Computed values

We ran PET-OMat-S (machine-learned potential) on K4PtPd [R-3m] and found that its volume is 39.0 Å^3/atom.

We ran rSCAN on hexagonal ScZnGe [P-62m] and found that its N(E) within ~0.2 eV of EF is 0.758 states/eV per atom.

When trigonal Co2NiSi6 [P-3m1] is calculated with r2SCAN, the N(E) within ~0.2 eV of EF is 0.209 states/eV per atom.

We ran PET-MAD-S 1.6 (machine-learned potential) on monoclinic WMo2 [C2/m] (shear strain of +5.4% between the [010] and [001] directions) and found that its strain energy per atom is 15.26 meV per atom and its shear stress σs is 5.728 GPa.

When orthorhombic Sc3GaAl2N6 [Amm2] (-1.2% (100) biaxial strain) is calculated with r2SCAN, the d_max from Sc to its first coordination shell is 2.238 Å and the perpendicular strain ε⊥ along the (100) normal is 0.929 %.

We ran LDA on trigonal Ga2BAl3N6 [P31m] (-2% (0001) biaxial strain) and found that its effective mass of electrons is 0.33 m₀.

We ran PBE on Sr2VSbO6 [P4/mmm] and found that its D_calc is 5.716 g/cc, its mean nearest-neighbour (NN) spacing is 2.147 Å, its lattice constant a is 5.707 Å, its lattice parameter c is 3.960 Å and its mean distance d_avg of the 6 nearest atoms from the Sb site is 1.976 Å.

We ran GFN1-xTB (tight binding) on PbBiSbTe4 [I-4m2] (at 2 GPa) and found that its volume is 30.4 Å^3/atom.

We ran PET-MAD-S 1.6 (machine-learned potential) on orthorhombic Cd3Zn3C2Se2 [Cmm2] and found that its volume is 18.6 Å^3/atom.

When monoclinic CdZnSe2 [Cm] (-2.4% (001) biaxial strain) is calculated with HSE06@PBE, the theoretical lowest direct bandgap is 1.771 eV. When unstrained CdZnSe2 (alloy, F-43m) is measured, the band gap is 2.1 eV (experimental value quoted from Adachi's 2009 compilation).

When tetragonal GeSi5N8 [I-4] (+1.6% (001) biaxial strain, out-of-plane dimension fixed) is calculated with PET-OMat-S+D3(BJ) (machine-learned potential), the strain energy per atom is 8.400 meV per atom and the mean in-plane stress (negative in compression) is 8.271 GPa.

When trigonal In2AlP2Sb [P3m1] is calculated with PBEsol+D3(BJ) (remark: doubtful: it includes the strain energy of another functional's geometry), the ΔEf is -0.09 eV per atom.

When trigonal InGa3N4 [P3m1] (+1% (0001) biaxial strain) is calculated with PBE, the strain energy per atom is 2.570 meV per atom and the mean in-plane stress (negative in compression) is 3.158 GPa.

We ran PBE+D3(BJ) on rhombohedral InGaSe2 [R3m] and found that its ΔEf is -0.51 eV per atom.

We ran PBE on orthorhombic Mn2Os5B4 [Pbam] and found that its ΔEf is -0.06 eV per atom.

We ran MACE-MPA-0 (machine-learned potential) on orthorhombic VNbO4 [Cmmm] (uniaxial strain ∥ [100]: -1.2%) and found that its volume is 11.5 Å^3/atom.